- GaIn₂AsSb₂(112̄0) surface (P3m1), 9.0 Å thick layer: PBE EA 3.93 eV
- SnSi₂Ge₃(010) surface (Cm), hydrogen-terminated film, 8.1 Å thick: PBE EA 3.11 eV
- In2WO6 (P42/mnm), (001) surface, 9.6 Å film: WC EA 3.52 eV
- wurtzite GaAs(112̄0) surface, 4.1 Å thick layer: PBE0@PBE EA 3.08 eV; vs experiment: GaAs (F-43m): electron affinity = 4.05 eV
- In₂PAs(112̄0) surface (P3m1), 6.4 Å thick layer: HSE03 EA 4.02 eV
- BiSnSbTe₄ (R3m), 2D slab, 2-layer: HSE06 (remark: doubtful) EA 4.36 eV
- cesium cadmium bromide (CsCdBr₃) (P6₃/mmc), (101̄0) surface plane, 19.8 Å thick layer: PBE0@PBE EA 2.09 eV
- Ga2TeSe, sheet: r2SCAN (remark: doubtful) EA 4.04 eV
- cadmium mercury chloride (CdHgCl₄) (C2/m), 2D slab, 2-layer: HSEsol EA 4.84 eV
- ThOSe (P4/nmm), (100) surface, 6.0 Å film: LDA EA 3.11 eV
- InBP₂(112̄0) surface (R3m), 7.2 Å thick layer: r2SCAN+rVV10 EA 4.44 eV
- zinc-blende GaP (F-43m), (110) surface, 13.5 Å film: PBE+D3(BJ) EA 4.30 eV; vs experiment: electron affinity = 3.74 eV ((110) face, photoemission ionisation energy less the band gap)
- mercury zinc telluride (HgZnTe₂) (R3m), (112̄0) surface plane, 4.4 Å thick layer: r2SCAN EA 3.53 eV
- BN (P-6m2), sheet, 3 layers: LDA EA 1.80 eV; vs experiment: BN (cubic, F-43m): electron affinity = -0.3 eV
- TiO₂-B(100) surface, 11.7 Å thick layer: PBEsol EA 4.76 eV; vs experiment: TiO2 (phase not stated): electron affinity = 3.9 eV
- WSeTe (Imm2), sheet, 1 layer: rev-vdW-DF2 EA 3.83 eV